First-principles data

mullite-type Al4Bi2O9 | DD-RSH-CAM with spin-orbit coupling | theoretical band gap: 5.08 eV
Bi4AlGe4O14(AsO4) (space group P-1) | HSE06 | theoretical band gap: 2.86 eV
FrMgSb (space group P63/mmc) | HSE06 | theoretical band gap: 1.05 eV
Be2Mo3 (space group P4/mbm) | r²SCAN | theoretical band gap: 0.00 eV
Ti3Mg4O10 (space group C2/c) | HSE06 | theoretical band gap: 4.99 eV
farringtonite (Mg3P2O8) | HSE06 | theoretical band gap: 7.13 eV
Hf2CaLi2N4 (space group R-3m) | r²SCAN+rVV10 | theoretical band gap: 1.42 eV
PbS (space group P4/mnc) | r²SCAN+rVV10 | theoretical band gap: 0.88 eV; vs experiment: PbS (Fm-3m): band gap 0.41 eV (powder, diffuse reflectance)
AgTl3I4 (space group Pmmn) | DD-RSH-CAM with spin-orbit coupling | theoretical band gap: 3.04 eV
BeAu2O3(OH)F (space group P21/m) | HSE06 | theoretical band gap: 3.05 eV
VO2F (space group P3_121) | HSE06 | theoretical band gap: 3.00 eV
Mg2Cd3SiO12P2 (space group I4_1/acd) | HSE06 | theoretical band gap: 4.54 eV